Computed values

HSE06 gives NaCd4As3 [R-3m] a net magnetic moment of 0.00 μB per atom. r²SCAN+rVV10 predicts that KMo2O4 [No. 2] has a volume of 13.3 Å³ per atom. r²SCAN+U gives Rb2MnPdF6 [No. 225] a net magnetic moment of 0.30 μB per atom. r²SCAN+U predicts that AcBiFe2O6 [No. 44] has a formation energy of -2.18 eV per atom. PBE gives KBiF4 [I41/amd] a volume of 16.9 Å³ per atom. In experiments on NaSb (P21/c), the density is 4.03 g/cm³ (monoclinic, calculated from crystal structure). r²SCAN+rVV10 gives NaSb [No. 14] a density of 4.12 g/cm³, an energy above competing phases of -31 meV/atom and a cohesive energy of 2.40 eV/atom. r2SCAN predicts that Co3Pt4Cu [I4/mmm] has a volume of 13.6 Å³ per atom. r2SCAN gives AlGeSbO6 [P312] a net magnetic moment of 0.00 μB per atom. Experiment gives NaInS2 (R-3m) a volume of 20.76 Å³/atom (diffraction). HSE06 predicts that NaInS2 [R-3m] has a volume of 21.0 Å³ per atom. r2SCAN predicts that CsSn [No. 82] has a density of 3.94 g/cm³, an energy above competing phases of 65 meV/atom and a cohesive energy of 2.33 eV/atom. r²SCAN+rVV10 gives Rb2TcOBr4 [No. 123] a net magnetic moment of 0.00 μB per atom. r²SCAN+rVV10 predicts that KBa2GdO4 [P-421c] (remark: the magnetic order is undecided) has a largest atomic moment of 6.80 μB, a magnetisation of 0.49 T and a lead of parallel spins over the best other order of 0.0 meV per magnetic atom. r²SCAN+rVV10 gives Cs2ZnMn2Se4 [No. 134] a computed band gap of 2.44 eV. r²SCAN+rVV10 gives NaAcTc2O6 [Pmma] a formation energy of -2.34 eV per atom. r2SCAN gives Li4OsIr [P63/mmc] a shear modulus of 23 GPa and a Young's modulus of 63 GPa. the RPA on the volume (on PBEsol's orbitals) gives CuPN2 [I-42d] a volume by the RPA of 9.64 Å³ per atom. r2SCAN predicts that Mn3IrH [No. 166] has a computed band gap of 0.00 eV. r2SCAN predicts that NaMg2GaS4 [No. 121] has a density of 2.45 g/cm³, an energy above competing phases of 32 meV/atom and a cohesive energy of 3.77 eV/atom. r2SCAN gives Mn5FeC3 [P2/m] a computed band gap of 0.00 eV. r2SCAN predicts that LuAuBi [No. 194] has a bulk modulus of 72 GPa. PBE gives CrRhP [No. 189] a computed band gap of 0.00 eV. r2SCAN predicts that Ti5Mn3N [No. 123] has a formation energy of -0.55 eV per atom. In the lab, P4O6 (monoclinic, P21/m) shows a density of 2.136 g/cm³ (293 K). r²SCAN+D4 gives P4O6 [No. 227] a density of 2.14 g/cm³ and an energy above competing phases of 201 meV/atom. r²SCAN+U gives Be2Fe(PO4)2 [No. 81] (remark: the magnetic order is undecided) a net magnetic moment of 0.31 μB per atom.